Ag3TiF7 (Cm) by DFT (PBEsol) -> theoretical density 5.313 g/cm3, mean nearest-neighbor separation 1.987 Å, a-axis lattice constant 8.704 Å, b lattice parameter 7.143 Å, lattice parameter c 6.009 Å, conventional unit cell angle β 122.4 °
RhCo7 (Fm-3m), biaxially strained by +1.5% in the (001) plane by DFT (PBEsol) -> theoretical density 9.681 g/cm3, mean nearest-neighbor separation 2.487 Å, shortest bond length from Rh to its first coordination sphere 2.487 Å, longest Rh bond length in the first coordination shell 2.528 Å, (001) out-of-plane strain -1.777 %
C2Cl4N3As (Cmcm) by r2SCAN+D3(BJ) -> theoretical density 2.347 g/cm3, mean nearest-neighbor separation 1.604 Å, a-axis lattice constant 7.141 Å, b lattice parameter 12.95 Å, lattice parameter c 8.653 Å, average of the 2 shortest interatomic distances from the As site 1.778 Å
Rb2MnF4 (I4/mmm) by r2SCAN meta-GGA -> theoretical density 4.053 g/cm3, mean nearest-neighbor separation 2.303 Å, a-axis lattice constant 4.228 Å, lattice parameter c 13.84 Å, average of the 9 shortest interatomic distances from the Rb site 2.940 Å [observed: density 3.987 g/cm³ (K2NiF4 type, X-ray density), a = 4.215, c = 13.77 Å (tetragonal K2NiF4 type)]
VFeCoSi (P4222) by DFT (PBEsol) -> theoretical density 7.369 g/cm3, mean nearest-neighbor separation 2.385 Å, a-axis lattice constant 5.616 Å, lattice parameter c 5.540 Å, average distance from the V site to the atoms in its nearest-neighbour shell 2.537 Å
Y4PdO7 (C2/m) by DFT (PBEsol) -> theoretical density 6.115 g/cm3, mean nearest-neighbor separation 2.127 Å, a-axis lattice constant 12.44 Å, b lattice parameter 3.889 Å, lattice parameter c 8.922 Å, conventional unit cell angle β 133.7 °
Fe3CoMnNi (P4mm) by DFT (PBEsol) -> theoretical density 8.654 g/cm3, mean nearest-neighbor separation 2.405 Å, a-axis lattice constant 2.782 Å, lattice parameter c 8.432 Å, average of the 14 shortest interatomic distances from the Mn site 2.569 Å
Ta3MoN2 (P-3m1), P-3m1 order with 25% unlike pairs by r2SCAN meta-GGA -> theoretical density 14.10 g/cm3, mean nearest-neighbor separation 2.155 Å, a-axis lattice constant 3.070 Å, lattice parameter c 19.25 Å
FeCo2Ni2Pt (Amm2), Amm2 site ordering, fraction of unlike pairs = 71% by r2SCAN meta-GGA -> theoretical density 11.42 g/cm3, mean nearest-neighbor separation 2.489 Å
Ca3GeO5 (P-43m), biaxially strained by -1.5% in the (001) plane by HSE06 hybrid DFT -> theoretical density 3.518 g/cm3, mean nearest-neighbor separation 2.034 Å, shortest bond length from O to its first coordination sphere 1.737 Å, longest O bond length in the first coordination shell 2.637 Å, (001) out-of-plane strain 2.135 % [observed: unstrained Ca3GeO5 (triclinic, P-1): density 3.55 g/cm³]
Cd2SnGeAs4 (Aem2) by r2SCAN meta-GGA -> theoretical density 5.489 g/cm3, mean nearest-neighbor separation 2.521 Å, a-axis lattice constant 8.534 Å, b lattice parameter 8.510 Å, lattice parameter c 11.93 Å
PdSe2 (Pa-3), -1% uniaxial strain parallel to [010] by DFT (PBEsol) -> theoretical density 7.545 g/cm3, mean nearest-neighbor separation 2.482 Å, shortest bond length from Pd to its first coordination sphere 2.553 Å, longest Pd bond length in the first coordination shell 2.584 Å, average transverse strain 0.453 % [observed: unstrained PdSe2 (distorted pyrite-type orthorhombic, Pbca): density 6.77 g/cm³]